{"compound": "Mo₄W₃", "space_group": "C2/m, monoclinic", "method": "MACE-MPA-0 (machine-learned potential)", "formation energy [eV/atom]": 0.00}
{"compound": "GeSi", "space_group": "C2/c, monoclinic", "method": "PBE", "remark": "doubtful: it includes the strain energy of another functional's geometry", "formation energy [eV/atom]": 0.02}
{"compound": "IrNi3GeSi3", "space_group": "Pm", "method": "LDA", "remark": "doubtful: it includes the strain energy of another functional's geometry", "formation energy [eV/atom]": -0.56}
{"compound": "La₂O₈SbTa", "space_group": "Cm, monoclinic", "method": "r²SCAN", "formation energy [eV/atom]": -3.04}
{"compound": "Ge₃SSb₂Se₂Te₃", "space_group": "Cm, monoclinic", "method": "PET-MAD-S 1.6 (machine-learned potential)", "formation energy [eV/atom]": -0.08}
{"compound": "MnP-type platinum monogermanide", "method": "PET-OMAD-S (machine-learned potential)", "formation energy [eV/atom]": -0.51, "lab value": "formation enthalpy = -90.79 kJ/mol (direct synthesis calorimetry)"}
{"compound": "LaRhSn", "space_group": "P-62m, hexagonal", "method": "PBE", "formation energy [eV/atom]": -0.85}
{"compound": "Sr2ZrTiO6", "space_group": "I4/m", "method": "PBEsol", "formation energy [eV/atom]": -3.34}